{"compound": "ZnSiBi2", "space_group": "No. 123", "method": "PBEsol", "average DOS within approximately ±0.2 eV of the Fermi level [states/eV per atom]": 0.491}
{"compound": "WC", "space_group": "No. 186", "method": "rSCAN", "average DOS within approximately ±0.2 eV of the Fermi level [states/eV per atom]": 0.410}
{"compound": "FeLa2BiO6", "space_group": "No. 148", "system": "uniaxial [1-100] strain of +0.8%", "method": "PBE", "total magnetic moment per atom [μB per atom]": 0.50}
{"compound": "AuAg9In2", "space_group": "No. 65", "method": "PBE+D3(BJ)", "calculated band gap [eV]": 0.00}
{"compound": "ScBi2SbS6", "space_group": "R3m", "method": "PET-OMAD-S+D3(BJ) (machine-learned potential)", "remark": "without LO-TO splitting", "highest-frequency Γ mode without LO–TO splitting [cm-1]": 331}
{"compound": "YScGa4N6", "space_group": "Cm", "method": "GW (G₀W₀@PBEsol)", "calculated band gap [eV]": 3.56}
{"compound": "BN", "space_group": "No. 187", "system": "under 1.5 GPa", "method": "LDA", "lowest Γ-point phonon frequency excluding acoustic modes (imaginary reported as negative) [cm-1]": 66.42}
{"compound": "Sc2Se2Te", "system": "nanosheet, cell parameters taken from Ga2Se2Te", "method": "HSE06", "E_vac − E_VBM [eV]": 5.45}
{"compound": "NiAl5", "space_group": "No. 12", "system": "+4.5% (001) biaxial strain, out-of-plane dimension fixed", "method": "PBEsol", "remark": "doubtful", "strain energy [meV per atom]": 38.92}
{"compound": "Cd2STe", "space_group": "No. 160", "method": "Stillinger-Weber (force field)", "V/N [Å^3/atom]": 29.1}
{"compound": "Al3InP4", "space_group": "No. 215", "system": "P-43m atomic arrangement", "method": "revTPSS", "calculated band gap [eV]": 1.77}
{"compound": "LaOH", "space_group": "No. 70", "system": "under 9 GPa", "method": "optB88-vdW", "orientationally averaged effective hole mass (harmonic average) [m_e]": 1.076}
{"compound": "GeSe", "system": "nanosheet", "method": "HSE06", "calculated band gap [eV]": 1.54}
{"compound": "Hf3SnO8", "space_group": "No. 38", "method": "PBEsol", "remark": "without LO-TO splitting", "highest-frequency Γ mode without LO–TO splitting [cm-1]": 693}
{"compound": "KF", "space_group": "Fm-3m", "system": "+1.6% biaxial strain in the (001) plane", "method": "PBE", "calculated band gap [eV]": 6.10, "experiment": "unstrained KF (Fm-3m): band gap 10.8 eV"}
{"compound": "RbV8O16", "space_group": "No. 2", "method": "PBE+U", "total magnetic moment per atom [μB per atom]": 0.36}